DFT results

At the LAK level, AsF6Tl (space group R-3m, rhombohedral) (at the lattice parameters of TlSbF6) shows a theoretical bandgap of 5.68 eV. According to r²SCAN, Li2MgSe4Ti (space group P2/m, monoclinic) has a ΔEf of -1.37 eV atom⁻¹. At the GGA-PBEsol level, SrCa3Ge4 (space group Cm) shows an electronic density of states near the Fermi level (within about 0.4 eV) of 0.426 states/eV per atom, a G_VRH of 33.86 GPa, a Young's modulus (Voigt–Reuss–Hill average) of 82.24 GPa, a highest Gamma-point phonon wavenumber of the calculated cell of 213.8 cm-1, a mixing energy relative to SrGe and CaGe in the Cmcm structure of 10.36 meV per atom and a Poisson's ratio (Voigt–Reuss–Hill average) of 0.214. At the vdW-DF3-opt2 level, Ga2In2S3Se (space group R3m, rhombohedral) (remark: doubtful: it includes the strain energy of another functional's geometry) shows a ΔEf of -0.61 eV atom⁻¹. According to PET-MAD-S 1.6 (machine-learned potential), InAl3AsP3 (space group Amm2) has a ΔEf of -0.59 eV atom⁻¹. According to PET-MAD-S 1.6+D3(BJ) (machine-learned potential), B4N3P (space group Cm) has a B0 of 280 GPa. At the TPSS level, wurtzite CdO (space group P63mc, hexagonal) shows an atomic volume of 16.8 Å³/atom. Experiment gives CdO (Fm-3m) a volume of 12.95 Å³/atom (diffraction). According to r²SCAN, MgZnInSn (space group P3m1) has a ρλ perpendicular to the c-axis of 14.28 10⁻¹⁶ Ω m² and a ρλ product along [001] of 10.15 10⁻¹⁶ Ω m². At the r²SCAN level, 3C-AlN (ε_[111] = +1.5%, uniaxial) shows an E_strain of 3.155 meV per atom and a longitudinal stress in uniaxial tension (+) or compression (−) of 6.726 GPa. At the WC level, Ag2AsGaO4 (space group P-3m1, trigonal) (remark: doubtful: it includes the strain energy of another functional's geometry) shows a ΔEf of -0.88 eV atom⁻¹. According to r²SCAN, GeSiTi2Y2 (space group Imma, orthorhombic) has an atomic volume of 20.8 Å³/atom. At the GGA-PBEsol level, CsI6LaTl2 (space group R3, rhombohedral) (at the lattice parameters of RbLaTl2I6) (remark: without LO-TO splitting) shows a highest optical phonon frequency at Γ of 131 cm-1. According to GGA-PBEsol, La2Sc3P4As (space group Imm2) has an electronic density of states near the Fermi level (within about 0.2 eV) of 0.141 states/eV per atom. At the WC level, MgSe2Zn (space group R-3m, rhombohedral) (remark: without LO-TO splitting) shows a highest optical phonon frequency at Γ of 280 cm-1. According to GGA-PBEsol, Ba3CaTe4 (space group Cmmm, orthorhombic) (biaxial ε∥ = -2%, (001) plane) has a theoretical minimum direct band gap of 1.275 eV. According to BEEF-vdW, C2InNb4Si (space group P-6m2, hexagonal) has an atomic volume of 15.0 Å³/atom. At the r²SCAN level, AsCa2MgN (space group P4/mmm, tetragonal) shows a ΔEf of -1.17 eV atom⁻¹. At the OFR2 level, Nb3Pd (space group Pm-3n, cubic) shows a ΔEf of -0.16 eV atom⁻¹. At the SevenNet-l3i5 (machine-learned potential) level, Ag2La2O5 (space group C2/m, monoclinic) (biaxial ε∥ = -3%, (100) plane) shows a minimum optical phonon frequency ω_min at the Γ point (imaginary modes negative) of 63.70 cm-1. According to B3PW91, AsGa4Sb3 (space group I-42m, tetragonal) has an atomic volume of 27.5 Å³/atom. According to PET-OMAD-S (machine-learned potential), Cl6Cs2InK (space group R-3, rhombohedral) has a highest Gamma-point phonon wavenumber of the calculated cell of 275.4 cm-1. At the GGA-PBEsol level, AuCl2HK4 (space group P2/m, monoclinic) shows a static dielectric constant κ of 8.8. At the r²SCAN level, C4MoTi4W (space group Pm, monoclinic) (+1.5% (001) biaxial strain, out-of-plane dimension fixed) shows a minimum optical phonon frequency ω_min at the Γ point (imaginary modes negative) of 123.1 cm-1. According to GGA-PBEsol, Ge2Sn3 (space group Imma) has a B0 of 49 GPa. At the GGA-PBEsol level, Mn2CdZnO4 (space group I-42m) (on the lattice of Mg2CdZnO4) (remark: without LO-TO splitting) shows a highest optical phonon frequency at Γ of 514 cm-1. According to PET-MAD-S 1.6 (machine-learned potential), AgCu2Rh (space group Fm-3m, cubic) has a B0 of 153 GPa. According to PBEsol+SOC, Fe5Hf (space group F-43m, cubic) has a theoretical bandgap of 0.00 eV. According to HSE, Y3N2 (space group C2/m) has an electronic density of states near the Fermi level (within about 0.4 eV) of 0.263 states/eV per atom. According to GGA-PBEsol, CdIn2O6Pb (space group R-3, rhombohedral) has a minimum optical phonon frequency ω_min at the Γ point (imaginary modes negative) of 81.87 cm-1. At the GW (G0W0 from PBE) level, BeCdSe2 (space group Pmn21, orthorhombic) shows a theoretical bandgap of 2.45 eV. According to GGA-PBEsol, Se2SnTe2Zn2 (space group P2, monoclinic) (pressurized to 6 GPa) has a theoretical bandgap of 0.00 eV. According to WC, Au4Sc (space group I4/m, tetragonal) has an electronic density of states near the Fermi level (within about 0.4 eV) of 0.263 states/eV per atom.